{"formula": "ZnGaSbTe", "sg": "R3m, no. 160", "case": "(01-15) slab", "xc": "r²SCAN+rVV10", "remark": "may be polar", "specific surface energy [J/m^2]": 0.72}
{"formula": "La2LuTh4N7", "sg": "P1, no. 1", "case": "(-121) slab", "xc": "r²SCAN", "specific surface energy [J/m^2]": 1.12}
{"formula": "Li2Sn2S3", "sg": "R-3m, no. 166", "xc": "r²SCAN+rVV10", "formation enthalpy [eV per atom]": -0.85}
{"formula": "ZnAl3GeN5", "sg": "P2221", "xc": "r²SCAN", "shear elastic modulus [GPa]": 120, "Young's modulus [GPa]": 300}
{"formula": "RbTaS2", "sg": "P63/mmc", "case": "wavelength: 850, thickness: 1500, diameter: 20, bias: 2, gap: HSE06, bands: hse06", "xc": "HSE06, with r²SCAN's spin-orbit correction", "calculated energy gap of the photodiode's absorbing layer [eV]": 1.12}
{"formula": "TiNbB4", "sg": "P6/mmm", "xc": "phonons alone in r²SCAN, at 300 K", "r2SCAN electron mean free path at 300 K [nm]": 16.0}
{"formula": "rhodium(III) oxide(II)", "case": "temperature: 300, grain: 20", "xc": "r²SCAN", "phonon thermal conductivity κph in the direction where it is highest, from the Boltzmann equation with r2SCAN at 300 K [W/(m·K)]": 51.10, "isotropic average of the lattice thermal conductivity tensor at 300 K without isotopic disorder (phonon Boltzmann equation, r2SCAN meta-GGA) [W/(m·K)]": 48.29, "four-phonon scattering rate of heat-carrying phonons normalized to their total rate at 300 K (Boltzmann equation, r2SCAN functional) [%]": 1.7, "phonon mean free path at 50% cumulative lattice thermal conductivity at 300 K (BTE, r2SCAN) [nm]": 121.6, "BTE-calculated LTC along the a axis at 300 K using r2SCAN [W/(m·K)]": 43.62, "r2SCAN lattice thermal conductivity κL in the b direction at 300 K from the phonon Boltzmann equation [W/(m·K)]": 51.10}
{"formula": "TiOBrF", "sg": "Cmcm", "xc": "HSE", "calculated smallest direct gap [eV]": 2.32}
{"formula": "TaNb2B3O12", "sg": "I4_1/amd, no. 141", "case": "temperature: 300, mass of: Ta, mass: 92.9", "xc": "Boltzmann equation in r²SCAN, with Ta's mass set to 92.9", "four-phonon scattering fraction for heat-carrying modes at 300 K from the Boltzmann transport equation with r2SCAN and an altered atomic mass for one element [%]": 2.4, "phonon MFP at 50% κL accumulation at 300 K from the r2SCAN BTE with the atomic mass of one element modified [nm]": 136.6, "κL along a at 300 K (BTE, r2SCAN, one element's mass modified) [W/(m·K)]": 35.25, "phonon thermal conductivity along the b axis at T = 300 K from r²SCAN Boltzmann transport calculations with the mass of one atomic species modified [W/(m·K)]": 35.25, "lattice thermal conductivity along the c axis at 300 K (BTE, r2SCAN, one element's mass modified) [W/(m·K)]": 45.70}
{"formula": "MgCd3Te4", "sg": "P-43m", "case": "(210) surface", "xc": "r²SCAN+rVV10", "specific surface energy [J/m^2]": 0.46}
{"formula": "SrAu2Al", "sg": "Pnma, no. 62", "xc": "r²SCAN", "mean atomic volume [A^3/atom]": 22.3}
{"formula": "half-Heusler yttrium platinum antimonide", "xc": "r²SCAN", "mean atomic volume [A^3/atom]": 23.8, "experimental value": "volume = 23.05 Å³/atom (diffraction)"}
{"formula": "Ca4MgIr", "sg": "F-43m, no. 216", "xc": "r²SCAN", "density ρ [g/cc]": 3.46, "E_compound − E_competing phases [meV/atom]": 18, "cohesive energy of the solid [eV per atom]": 3.10, "N(EF) [per eV per atom]": 0.63}
{"formula": "CsFeAlH6", "sg": "P-3m1, no. 164", "case": "(10-10) slab, non-spin-polarized", "xc": "r²SCAN+rVV10", "specific surface energy [J/m^2]": 0.14}
{"formula": "Li4CoH5", "sg": "I4/m, no. 87", "xc": "r²SCAN", "maximum local magnetic moment [μB]": 1.44, "saturation magnetisation μ_0M_s [T]": 0.00, "min(E_non-FM) − EFM [meV per magnetic atom]": -154.5}
{"formula": "galena (lead sulfide)", "xc": "HSE06+D3", "calculated smallest direct gap [eV]": 0.64, "density ρ [g/cc]": 7.86, "experimental value": "smallest direct gap = 0.41 eV (rocksalt, 300 K), density = 7.5 g/cm³ (cubic)"}